Simulation summary

In experiments on RuSi (phase not stated), the formation enthalpy is -15.9 kcal/mol (298 K). When RuSi [F-43m, no. 216] is calculated with PBEsol, the formation energy is 0.37 eV per atom.
When WVS2Se2 [P-6m2, no. 187] is calculated with LDA (remark: doubtful: it includes the strain energy of another functional's geometry), the formation energy is -0.87 eV per atom.
When VSnS4 [P-3m1, no. 164] is calculated with MACE-MPA-0 (machine-learned potential) (remark: doubtful: it includes the strain energy of another functional's geometry), the formation energy is -0.49 eV per atom.
When Cd2SnGeO6 [R3] is calculated with LDA, the formation energy is -1.83 eV per atom.
When NbSiCSn [P3m1] is calculated with r2SCAN, the formation energy is 0.74 eV per atom.
When Au2In [P6_3/mmc, no. 194] is calculated with RPBE (remark: doubtful: it includes the strain energy of another functional's geometry), the formation energy is -0.05 eV per atom.
Experiment gives ZrFe2 (Fd-3m) a formation enthalpy of -75 kJ/mol (298.15 K, value recommended from a review of earlier thermodynamic measurements). We ran PBE on cubic Laves phase ZrFe2 (remark: doubtful: it includes the strain energy of another functional's geometry) and found that its formation energy is -0.26 eV per atom.
We ran MACE-MPA-0 (machine-learned potential) on Sr2Pb2As3Cl3 [Cm, no. 8] and found that its formation energy is -1.13 eV per atom.
We ran PBE on La2LuYO6 [Pm, no. 6] (remark: doubtful: it includes the strain energy of another functional's geometry) and found that its formation energy is -3.49 eV per atom.
When Zr3AlN [Pm-3m, no. 221] is calculated with optB88-vdW (remark: doubtful: it includes the strain energy of another functional's geometry), the formation energy is -0.96 eV per atom.
We ran revPBE+SOC on Au3Cu3Sn2 [P-6m2, no. 187] (remark: doubtful: it includes the strain energy of another functional's geometry) and found that its formation energy is 0.03 eV per atom.
When HfZr2GeO8 [I-4, no. 82] is calculated with PBE (remark: doubtful: it includes the strain energy of another functional's geometry), the formation energy is -2.99 eV per atom.
We ran RPBE on Cd3MgS2Se2 [P3m1] and found that its formation energy is -0.84 eV per atom.
When Hf2SnO6 [Immm, no. 71] is calculated with r2SCAN (remark: doubtful: it includes the strain energy of another functional's geometry), the formation energy is -3.00 eV per atom.
When elpasolite Cs2AgInCl6 is calculated with r2SCAN+D3(BJ)+SOC, the formation energy is -1.74 eV per atom.
When InAlBi2 [R-3m] is calculated with LDA, the formation energy is 0.08 eV per atom.